{"formula": "NbMoNi4Al2", "sg": "P4/mmm, No. 123", "case": "+4.5% shear strain between [001] and [100]", "xc": "PBE", "mean density of states in a window of roughly ±0.2 eV centred on EF [states/eV per atom]": 0.615}
{"formula": "InCuH2O2", "sg": "C2", "case": "at 8 GPa", "xc": "PBEsol", "mean density of states in a window of roughly ±0.2 eV centred on EF [states/eV per atom]": 0.104}
{"formula": "bct indium metal", "case": "at 1 GPa", "xc": "PBE", "mean density of states in a window of roughly ±0.2 eV centred on EF [states/eV per atom]": 0.462, "mean carrier speed at the Fermi energy [10⁵ m/s]": 14.61, "direction-averaged Drude plasma frequency [eV]": 10.29, "basal-plane Drude plasma energy ħω_p [eV]": 10.40, "ωp ∥ c [eV]": 10.05, "ρ0λ averaged over transport directions [10⁻¹⁶ Ω m²]": 7.309, "experiment": "In (I4/mmm) at ambient pressure: plasma energy = 10.9 eV (unrestricted Drude plus two-Lorentz fit)"}
{"formula": "MnFePd2", "sg": "P4/mmm, No. 123", "xc": "PBE", "remark": "not the ground state", "mean density of states in a window of roughly ±0.2 eV centred on EF [states/eV per atom]": 1.071, "mean carrier speed at the Fermi energy [10⁵ m/s]": 3.024, "largest local magnetic moment (spin contribution) [μ_B]": 3.753}
{"formula": "BaPbZrNbO6", "sg": "P4mm", "xc": "PBE", "mean density of states in a window of roughly ±0.2 eV centred on EF [states/eV per atom]": 0.281}
{"formula": "ilmenite silver bismuthate", "case": "-0.8% biaxial strain in the (0001) plane", "xc": "PBEsol", "remark": "doubtful", "mean density of states in a window of roughly ±0.2 eV centred on EF [states/eV per atom]": 0.232}
{"formula": "NiAs-type MoN", "sg": "P63/mmc", "xc": "PBE", "mean density of states in a window of roughly ±0.2 eV centred on EF [states/eV per atom]": 0.459, "mean carrier speed at the Fermi energy [10⁵ m/s]": 7.038}
{"formula": "Ni4Cd3Ge3", "sg": "P2/m, No. 10", "case": "at 5 GPa", "xc": "r2SCAN", "mean density of states in a window of roughly ±0.2 eV centred on EF [states/eV per atom]": 0.315}